How well do first-principles methods describe KBH4 (P42/nmc)?

Volume: lab: 12.01 Å³/atom (diffraction) | calculated: RPBE 14.01 Å³/atom; MS2 11.96 Å³/atom; AM05 12.42 Å³/atom; HSE06 12.32 Å³/atom; HSE06+D3 11.38 Å³/atom; LDA 10.57 Å³/atom; r2SCAN+rVV10 11.62 Å³/atom; PBE 12.56 Å³/atom; optB88-vdW 11.71 Å³/atom; PBEsol 11.67 Å³/atom; PBE0 12.3 Å³/atom; BEEF-vdW 12.94 Å³/atom; r2SCAN+D3 11.58 Å³/atom; r2SCAN 11.96 Å³/atom
Lattice constant a: lab: 4.684 Å (low-temperature tetragonal, below 197 K); 4.684 Å (diffraction); 4.7 Å (10 K, X-ray powder diffraction) | calculated: PBE 4.751 Å; B3LYP 4.765 Å; PBE0 4.725 Å; HSE06 4.723 Å; PBEsol 4.636 Å; LAK 4.635 Å; BEEF-vdW 4.808 Å; RPBE 4.934 Å; rev-vdW-DF2 4.656 Å; AM05 4.733 Å; PBE+D3 4.639 Å; LDA 4.503 Å; MS2 4.679 Å; r2SCAN 4.678 Å
Lattice constant c: lab: 6.598 Å (10 K, X-ray powder diffraction); 6.571 Å (diffraction); 6.571 Å (low-temperature tetragonal, below 197 K) | calculated: PBE0 6.613 Å; vdW-DF2 6.59 Å; r2SCAN+rVV10 6.495 Å; PBE 6.669 Å; rVV10 6.497 Å; HSE06 6.626 Å; r2SCAN 6.556 Å; vdW-DF3-opt2 6.478 Å; BLYP 6.765 Å; PBEsol 6.517 Å; optB86b-vdW 6.518 Å; HSE06+D3 6.458 Å; LDA 6.33 Å; PBE+D3 6.516 Å